Simulation summary

We ran HSE06+D3(BJ) on ZrPt2S2Se4 (Cm) and found that its calculated smallest direct gap is 1.465 eV.
We ran HSE06 on Ba₄PI₄Br (C2/m) (ε_biax = -1.6% in the (100) plane) and found that its calculated smallest direct gap is 2.325 eV.
We ran HISS on SrCa2Al2As4 (C2/m) and found that its calculated smallest direct gap is 1.563 eV and its hole mass (harmonic mean over directions) is 0.482 m_e.
We ran HSE06 on MgCu2SiS2Se2 (Fmm2) and found that its calculated smallest direct gap is 2.437 eV.
We ran HSE03 on Ca₃GeO (Imma) (ε_biax = +1.5% in the (001) plane) and found that its calculated smallest direct gap is 0.463 eV. When unstrained Ca3GeO (Imma) is measured, the band gap is 0.8 eV (powder, diffuse reflectance).
When NaLaIn₂Cl₆ (R3) is calculated with evGW@r2SCAN, the calculated smallest direct gap is 7.553 eV.
We ran HSE06 on Pb₅SSe₂Te₂ (R3m) and found that its calculated smallest direct gap is 0.913 eV.
We ran DSH on β-gallium monosulfide (P6₃/mmc) (applied [1-100]–[0001] shear of +2.4%) and found that its calculated smallest direct gap is 3.306 eV. In experiments on unstrained GaS (P63/mmc), the smallest direct gap is 2.79 eV (powder, diffuse reflectance).
When dilithium telluride (P4/nmm) is calculated with DD-RSH-CAM, the calculated smallest direct gap is 3.462 eV.
We ran LDA on Be₅S₄Te (I-4m2) and found that its calculated smallest direct gap is 1.617 eV.
When antifluorite distrontium silicide (ε_biax = +0.8% in the (001) plane) is calculated with HSE06, the calculated smallest direct gap is 0.771 eV.
We ran HSE06+D3 on trifluorosilane (Cmc2₁) (3 GPa) and found that its calculated smallest direct gap is 10.17 eV.
When Ga4AlAs5 (I-4) is calculated with mTASK, the calculated smallest direct gap is 2.019 eV. Experiment gives Al0.2Ga0.8As (alloy, F-43m) a band gap of 1.7 eV (film, host layers of quantum well solar cell).
We ran DD-r2SCANH+SOC on Ga2TeSe (P-6m2) (+2.4% uniaxial strain along [11-20], other dimensions held) and found that its calculated smallest direct gap is 0.908 eV. Experiment gives GaTe0.5Se0.5 (alloy, monoclinic, C2/m) a band gap of 1.8 eV (nanostructure, photoluminescence).
When Hg₃TeS₂ (C2) (in the unit cell of Cd₃TeS₂) is calculated with optB88-vdW, the calculated smallest direct gap is 0.503 eV.
When Ga3B4As7 (R3m) is calculated with HSE06, the calculated smallest direct gap is 1.032 eV.